| Compound | Symmetry | System | Theory | Remark | Result | experimental value |
|---|---|---|---|---|---|---|
| RuCu8Al3 | P3m1, No. 156 | neutral antisite ruthenium on the copper sublattice (site 1 of 8), 36-atom cell | r2SCAN meta-GGA | - | average DOS within approximately ±0.4 eV of the Fermi level 0.381 states/eV per atom | - |
| SrHfO3 | R-3c, No. 167 | antimony at the hafnium position, 1 in 6 | HSE06 hybrid DFT | - | computed maximum gap around the Fermi energy 3.495 eV; computed gap between the highest occupied and lowest unoccupied levels 1.202 eV; net spin magnetization integrated over the cell 1 μB; maximum local spin moment 0.231 μB | undoped SrHfO3 (cubic perovskite, Pm-3m): band gap 6.1 eV |
| Ga5N2As2Sb | R3m, No. 160 | silicon at the arsenic position (site 1 of 2), 1 in 8 | r2SCAN meta-GGA | - | unit-cell edge length a 3.721 Å; c 47.09 Å; average distance from the impurity site to the 4 nearest atoms 2.320 Å; lattice volume change on a per-atom basis -0.916 % | - |
| Mn5Ge3 | Im-3m, No. 229 | - | LDA (VWN) | - | computed band-gap energy 0.00 eV | Mn5Ge3 (P63/mcm): band gap 0 eV (metallic, no gap) |
| Cu4ZnSn | F-43m, No. 216 | cadmium at the tin position, 1 in 4 | r2SCAN+rVV10 | doubtful | ΔE_sub 0.30 eV | - |
| Sn3PtS4Se4 | P1, No. 1 | neutral vacant selenium site (site 1 of 4), 24-atom cell, from the pure elements | DFT-LDA | doubtful: it includes the strain energy of another functional's geometry | ΔEf 1.39 eV | - |
| ordered Ga0.875Al0.125As | Fmm2, No. 42 | indium at the gallium position (site 2 of 3), 1 in 14 | r2SCAN meta-GGA | - | unit-cell edge length a 8.063 Å; unit cell dimension b 16.10 Å; c 11.38 Å; average distance from the impurity site to the 4 nearest atoms 2.597 Å; lattice volume change on a per-atom basis 1.452 % | - |
| RhNi4 | I4/m, No. 87 | (110) face, 11.9 Å film | r2SCAN meta-GGA | - | magnetic moment 0.84 μ_B/atom | - |
| Sr2IrAuIn4 | Amm2, No. 38 | neutral vacant indium site (12-fold site), 32-atom cell, from the pure elements | optPBE-vdW | doubtful: it includes the strain energy of another functional's geometry | ΔEf 1.37 eV | - |
| NiTi | P21/m | (001) surface, 13.9 Å film | r2SCAN+rVV10 | - | WF 4.11 eV | - |
| ZrCoC | P-62m | (10-10) surface, 10.3 Å film | HSE06 hybrid DFT | doubtful: the cells may be in different spin or electronic states, so their differences needn't come from the stated change | WF 3.63 eV | - |
| RbScTe2 | R3m, No. 160 | selenium at the tellurium position (site 2 of 2), 1 in 14 | HSE06 hybrid DFT | - | computed maximum gap around the Fermi energy 1.765 eV; computed gap between the highest occupied and lowest unoccupied levels 1.765 eV | - |
| Al2B4As3PSb2 | Cm | - | r2SCAN meta-GGA | - | hole effective mass (harmonic mean over directions) 0.251 mₑ; G_Hill 74.85 GPa; polycrystalline Young's modulus (Hill) 179.5 GPa; mixing enthalpy with respect to P3m1 AlB2P2Sb and P3m1 AlB2As2Sb -22.15 meV/atom; νH 0.199; Vickers hardness (empirical model) 11.30 GPa | - |
| Ti4TaMn | C2/m, No. 12 | (010) face, 6.6 Å film | DFT (PBEsol) | - | surface energy γ 2.25 J/m^2 | - |
| ordered Mg0.25Hg0.75S0.75Se0.25 | R3m, No. 160 | (11-20) face, 8.3 Å film | r2SCAN meta-GGA | - | average nearest-neighbor distance ⟨dNN⟩ 2.477 Å; film thickness t from the outermost nuclear positions 7.164 Å; min. internuclear distance 2.392 Å | - |
| Zr3GaN | Cmcm, No. 63 | (110) face, 12.9 Å film | r2SCAN+D3(BJ)-ATM | - | computed band-gap energy 0.00 eV | - |
| Nb2WTiC4 | R3m, No. 160 | (11-20) face, 7.7 Å film | BEEF-vdW | doubtful: it includes the strain energy of another functional's geometry | surface energy γ 3.07 J/m^2 | - |
| RuSeTe | P213 | (001) surface, 12.3 Å film | DFT (PBEsol) | - | valence band maximum below the vacuum level 4.95 eV | - |
| YAuSi | P-62m, No. 189 | (10-10) face, 18.0 Å film | r2SCAN+rVV10+SOC | doubtful: it includes the strain energy of another functional's geometry | surface energy γ 1.84 J/m^2 | - |
| ordered BeHg0.5Zn0.5S2 | Cm, No. 8 | (010) face, 9.2 Å film | MACE-MPA-0 (machine-learned potential) | - | surface energy γ 0.19 J/m^2 | - |
| RhPdZnGa | P4mm | (110) surface, 6.4 Å film | r2SCAN meta-GGA | - | average nearest-neighbor distance ⟨dNN⟩ 2.545 Å; film thickness t from the outermost nuclear positions 4.539 Å; min. internuclear distance 2.456 Å | - |
| Sc4AgCu | P4/mmm, No. 123 | cadmium at the copper position, 1 in 4 | HSEsol | doubtful | net spin magnetization integrated over the cell 11.03 μB | - |
| K2ScRuO6 | Fm-3m, No. 225 | calcium at the scandium position, 1 in 4 | r2SCAN meta-GGA | - | ΔE_sub 3.48 eV | - |
| BaBi2O6 | Fddd, No. 70 | (010) face, 8.1 Å film | HSE06 hybrid DFT | - | computed minimum direct band gap 2.926 eV | bulk BaBi2O6 (P-31m): optical gap 1.93 eV (diffuse reflectance) |
| Ca3Pd2 | R-3, No. 148 | lanthanum at the calcium position (14-fold site), 1 in 18 | vdW-DF-C09 | doubtful: it includes the strain energy of another functional's geometry | ΔE_sub -0.02 eV | - |
| In2CuMnS4 | I-42m | Tl substituting for In, 1 in 8 | HSE06 hybrid DFT | doubtful: the cells may differ in a second way, such as a distortion that only some of them made, so their differences needn't come from the stated change | average DOS within approximately ±0.4 eV of the Fermi level 0.122 states/eV per atom; spin polarization near EF 2.18 %; net spin magnetization integrated over the cell 19.2 μB | - |
| RuO2 | Pa-3 | Pt substituting for Ru, 1 in 8 | DFT (PBEsol) | - | average DOS within approximately ±0.4 eV of the Fermi level 0.488 states/eV per atom | - |
| Sn3S3Se2Te | Cm | sheet, 2 layers | r2SCAN+rVV10 | doubtful: the smearing may have much effect on the result | conduction band minimum below the vacuum level 5.75 eV | - |
| TiV2Mo | F-43m, No. 216 | - | r2SCAN meta-GGA | - | average DOS within approximately ±0.4 eV of the Fermi level 1.592 states/eV per atom | - |
| CoPt3Ni2 | Cmmm, No. 65 | - | r2SCAN meta-GGA | doubtful: it includes the strain energy of another functional's geometry | heat of formation -0.14 eV/atom | - |
| BaPt4In6 | I-42m, No. 121 | (001) face, 14.9 Å film | HSE12 | - | computed band-gap energy 0.00 eV | - |
| Pd3Cu13 | Amm2, No. 38 | neutral boron interstitial, 32-atom cell, Pd-rich | HSE06 hybrid DFT | doubtful: it includes the strain energy of another functional's geometry | ΔEf 1.05 eV | - |